Calculated properties

Lu3V2MnGe6 (Cmmm) by DFT-PBE -> volume 18 Å³ per atom
tetragonal TiNbN2 (P4/mmm, no. 123), +1% uniaxial strain along [001], other dimensions held by DFT-PBEsol -> mean distance to the nearest neighbour 2.151 Å, shortest distance from Nb to its first shell of neighbours 2.151 Å, longest distance from Nb to its first shell of neighbours 2.169 Å
Al3GaN4 (Pm-3m) by SCAN (remark: doubtful) -> lowest optical phonon at the zone centre (negative if imaginary) 246.6 cm⁻¹
Sc4AlN5 (R-3m) by PET-MAD-S 1.6 (machine-learned potential) -> elastic constant C44 159.4 GPa, Poisson's ratio (Hill average) 0.191, longitudinal speed of sound in a polycrystal 9.964 km/s, transverse speed of sound in a polycrystal 6.160 km/s, elastic Debye temperature 919.4 K
NiAuSn8 (C222), +1.2% biaxial strain in the (100) plane by DFT-PBEsol -> density of states within about 0.2 eV of the Fermi level 0.404 states/eV per atom, energy relative to the unstrained cell 2.610 meV/atom, mean in-plane stress, positive in tension 1.417 GPa
tetragonal AgInSn (I4mm, no. 107) by DFT-PBEsol (remark: doubtful) -> density of states within about 0.2 eV of the Fermi level 0.459 states/eV per atom, mean Fermi velocity 10.62 10⁵ m/s
rhombohedral ordered MnHf0.5Ti0.5O3 (R3, no. 146) by PBE+U -> magnetic moment 0.0 μB per atom
Cd2Ta2O7 (Fd-3m), -3% biaxial strain in the (001) plane by DFT-PBEsol -> volume 12 Å³ per atom; vs measured: unstrained Cd2Ta2O7 (Fd-3m): volume = 12.71 Å³/atom (diffraction)
rhombohedral CoNiSi4 (R-3m, no. 166), -1.6% biaxial strain in the (0001) plane by DFT-PBEsol -> volume 12 Å³ per atom
tetragonal LaAlO3 (I4/mcm, no. 140) by DFT-PBE -> electron effective mass 0.60 electron masses
rhombohedral Bi by DFT-r2SCAN (remark: without LO-TO splitting) -> highest zone-center phonon 114 cm⁻¹; vs measured: highest zone-centre phonon = 98 cm⁻¹ (rhombohedral (A7), Raman)
α-Ga4GeO8 (C2/m) by SevenNet-l3i5+D3(BJ) (machine-learned potential) -> formation energy -1.9 eV per atom